Q: What does SOGGA11 give for F<sub>i</sub><sup>0</sup> in Bi2 Sb2 Se1 Te5 (C2/m) (vs. pure elements, 30 atoms/cell) (remark: doubtful: it includes the strain energy of another functional's geometry)?
A: The defect formation energy is -1.5 eV.

Task: estimate the hybrid DFT (HSE06) result for the Cu2 Pd3 (001) surface (P4/mmm) (slab thickness = 9.0 Å) (remark: doubtful).
Answer: average DOS within approximately ±0.2 eV of the Fermi level 0.359 states/eV per atom

Q: What does BEEF-vdW give for Ir2 V1 W1 (Imma)?
A: The E<sub>form</sub> is -0.3 eV per atom.

Q: What does DFT (PBEsol) give for O<sub>F</sub> in F6 Mo1 Sr1 (Fm-3m) (1 out of 24)?
A: The substitution energy is 0.1 eV.

Q: What does HISS give for Ti3InS6 (P-3m1)?
A: The average DOS within approximately ±0.4 eV of the Fermi level is 0.288 states/eV per atom.

Q: What does HSEsol give for chalcopyrite ZnGeN<sub>2</sub>?
A: The computed min. direct gap is 2.997 eV.
In experiments on ZnGeN2 (Pna21), the band gap is 3.2 eV (powder, diffuse reflectance at room temperature).

Task: estimate the hybrid DFT (HSE06) result for V substituting for Ga in wurtzite GaN (P63mc) (1 in 24).
Answer: substitution energy -0.7 eV

Q: What does DFT-LDA give for In<sub>Cd</sub> (next to 3 S and 1 Se) in Cd6 S4 Se1 Te1 (R3) (1 out of 12) (remark: doubtful: it includes the strain energy of another functional's geometry)?
A: The substitution energy is 0.8 eV.

Q: What does DFT (PBEsol) give for Cu2 Ta3 (I4/mmm)?
A: The average DOS within approximately ±0.4 eV of the Fermi level is 0.549 states/eV per atom.

Q: What does DFT (r2SCAN) give for Ga<sub>In</sub> (site 1 of 2) in B1 In1 P2 (P3m1) (1 out of 8)?
A: The substitution energy is -1.1 eV.

Task: estimate the hybrid DFT (HSE06) result for Be1 Mn1 Se2 (P-4m2).
Answer: V/N 21 Å³/atom

Task: estimate the HSE06+D3 result for a sheet of InGaSe2 (Pmma) (1 layer).
Answer: computed band-gap energy 2.4 eV

Q: What does rMS-RPBEl give for Cd2Zn2Se3Te (C2) (remark: doubtful: it includes the strain energy of another functional's geometry)?
A: The E<sub>form</sub> is -0.5 eV per atom.

Task: estimate the hybrid DFT (HSE06) result for the S1 Se2 Zn3 (010) surface (Cc) (slab thickness = 5.9 Å).
Answer: computed band-gap energy 3.0 eV

Q: What does DFT (PBEsol) give for the Ge1 Sc1 Se1 (100) surface (P4/nmm) (slab thickness = 11.0 Å)?
A: The surface energy per unit area is 1.2 J m-2.

Q: What does r2SCAN+SOC give for the La1 Y4 (0001) surface (R-3m) (slab thickness = 14.4 Å)?
A: The average DOS within approximately ±0.2 eV of the Fermi level is 1.678 states/eV per atom.

Q: What does DFT (r2SCAN) give for V<sub>O</sub><sup>0</sup> (site 5 of 5) in Ge4 O9 Pb1 (C2) (28-atom simulation cell)?
A: The average outward displacement of the defect's nearest neighbors is -0.063 Å and the largest atomic shift in the host crystal is 0.327 Å.

Q: What does SevenNet-l3i5 (machine-learned potential) give for Cr8Ru5 (R-3m)?
A: The V/N is 13 Å³/atom.

Task: estimate the hybrid DFT (HSE06) result for the Sc4 Se1 Te4 (110) surface (C2/m) (slab thickness = 15.1 Å).
Answer: average DOS within approximately ±0.2 eV of the Fermi level 0.362 states/eV per atom

Q: What does v2-sregTM give for the Hg1 Mg1 S2 (110) surface (Pmc2<sub>1</sub>) (slab thickness = 10.6 Å)?
A: The ionization potential (IP) is 6.2 eV.

Q: What does DFT (r2SCAN) give for a neutral Li vacancy in LiSr2AgO4 (P4/mmm) (32-atom cell) (remark: doubtful: the moment doesn't fit the electron count, so bands are partly filled on this k-mesh)?
A: The net spin magnetization integrated over the cell is 0.777 μ_B and the max. atomic spin moment m<sub>s</sub> is 0.127 μ_B.

Q: What does HSE12s give for a (001)-cut slab of Ga2 Nb1 V2 (~10 Å slab cut parallel to the {110} planes of the tetragonal parent structure) (remark: doubtful)?
A: The work function Φ is 3.1 eV.

Q: What does r2SCAN+SOC give for Ca1 Ge2 Zn3 (C2/m)?
A: The average DOS within approximately ±0.4 eV of the Fermi level is 0.203 states/eV per atom.

Task: estimate the HISS+SOC result for Al5 Ga1 (P-6m2) (remark: doubtful).
Answer: average DOS within approximately ±0.2 eV of the Fermi level 0.358 states/eV per atom

Q: What does DFT-LDA give for Ge3 Pb1 S1 Se1 Te2 (Cm) (remark: doubtful: the cell and its end members may not have kept one structure)?
A: The energy relative to the composition-weighted average of PbGe<sub>3</sub>SSe<sub>3</sub> and PbGe<sub>3</sub>STe<sub>3</sub> in their Cm forms is 6.599 meV atom⁻¹.

Q: What does hybrid DFT (HSE06) give for V<sub>In</sub><sup>0</sup> (3-fold site) in In2 S1 (R-3m) (In-rich limit, 24-atom supercell) (remark: doubtful: it includes the strain energy of another functional's geometry)?
A: The defect formation energy is -0.1 eV.

Q: What does DFT (PBEsol) give for Zn<sub>Al</sub> in Al1 Ti3 (I4/mmm) (1 out of 9)?
A: The substitution energy is 0.5 eV.

Q: What does DFT (PBEsol) give for In5P3Sb2 (C2)?
A: The isotropic shear modulus μ (Hill approximation) is 26.48 GPa, the modulus of elasticity (Hill average) is 68.44 GPa, the Poisson's ratio (Voigt–Reuss–Hill average) is 0.292, the empirically predicted hardness H<sub>V</sub> is 3.998 GPa, the isotropic aggregate V<sub>P</sub> is 4.137 km/s and the v<sub>t</sub> (polycrystal) is 2.241 km/s.

Task: estimate the hybrid DFT (HSE06) result for Cd3 Mg1 Te4 (Cm).
Answer: computed widest DOS gap near the Fermi level E<sub>F</sub> 1.892 eV and computed E<sub>gap</sub> (HOMO-LUMO) 1.892 eV

Q: What does DFT-LDA give for the (110) surface of Cs2NaTiF6 (Fm-3m) (6.2 Å film)?
A: The average DOS within approximately ±0.2 eV of the Fermi level is 0.689 states/eV per atom, the electron spin polarization in an energy window around E<sub>F</sub> is 99.98 % and the max. atomic spin moment m<sub>s</sub> is 0.880 μ_B.

Q: What does DFT (PBEsol) give for V<sub>C</sub><sup>0</sup> (next to 6 Hf) in C2 Hf3 N2 Ti1 (P4/mmm) (32-atom simulation cell)?
A: The average DOS within approximately ±0.4 eV of the Fermi level is 0.322 states/eV per atom.

Task: estimate the PET-OMat-S (machine-learned potential) result for the Fe2 Mn1 Ni2 (0001) surface (R-3m) (slab thickness = 4.0 Å).
Answer: surface energy per unit area 2.2 J m-2